Task: estimate the LDA (VWN) result for Cl₂Pb(110) surface (Fm-3m, #225) (4.9 Å film).
Answer: computed smallest direct gap 3.696 eV
In experiments on Cl2Pb (Pnma), the band gap is 4.86 eV (probably a direct gap, at an unstated temperature, from optical spectra, on microcrystals embedded in NaCl).

Q: What does PBE give for BrNb₄P (P4mm, #99)?
A: The density of states within about 0.2 eV of the Fermi level is 0.652 states/eV per atom.

Task: estimate the PBEsol result for Au₆CdS₅SeZr (P1, #1).
Answer: density 8.285 g/cm³, mean distance to the nearest neighbour 2.383 Å, lattice constant a 7.677 Å, lattice constant b 7.687 Å, lattice constant c 7.718 Å and mean distance from Se to its 3 nearest neighbours 2.546 Å

Task: estimate the PBE result for a neutral Si vacancy (next to 4 Co) in V3Co2NiSi3 (P3m1) (36-atom cell).
Answer: density of states within about 0.4 eV of the Fermi level 0.615 states/eV per atom, spin polarisation near the Fermi level 5.45 %, net spin moment of the cell 2.122 μB and largest spin moment on one atom 0.600 μB

Task: estimate the HSE06@PBE result for V_Ta[0] (site 1 of 2) in ordered K₀.₅Li₀.₅TaO₃ (R3, #146) (30-atom cell).
Answer: computed widest gap near the Fermi level 2.370 eV, computed gap between filled and empty levels 2.370 eV, net spin moment of the cell 5 μB and largest spin moment on one atom 0.670 μB

Q: What does r2SCAN give for S_N (next to 2 Al and 2 Ga) in Al₂GaN₃ (P2, #3) (1 in 12)?
A: The lattice constant a is 4.495 Å, the lattice constant b is 4.489 Å, the lattice constant c is 7.115 Å, the mean distance from the doped site to its 4 nearest neighbours is 2.259 Å and the change in volume per atom is 5.503 %.

Q: What does rev-vdW-DF2 give for the (10-11) surface of BaSr4 (R-3m) (10.9 Å film) (remark: doubtful)?
A: The work function is 2.4 eV.

Task: estimate the RPBE result for a two-dimensional (2D) nanosheet of CIY.
Answer: density of states within about 0.4 eV of the Fermi level 0.264 states/eV per atom

Task: estimate the PBE+D3 result for a neutral H interstitial in Al6P5As (Pmm2) (24-atom cell) (remark: doubtful).
Answer: net spin moment of the cell 0.110 μB and largest spin moment on one atom 0.053 μB

Task: estimate the PBE result for ordered In₀.₅Ga₀.₅Bi(11-20) surface (P3m1, #156) (4.6 Å film).
Answer: electron affinity 3.2 eV

Q: What does PBE give for AlCoMnSi (F-43m, #216)?
A: The lowest optical phonon at the zone centre (negative if imaginary) is 244.4 cm⁻¹.

Task: estimate the MS2 result for Ga_Si in ordered Sn₀.₁₂₅Ge₀.₇₅Si₀.₁₂₅ (P3m1, #156) (1 in 4) (remark: doubtful).
Answer: density of states within about 0.4 eV of the Fermi level 0.096 states/eV per atom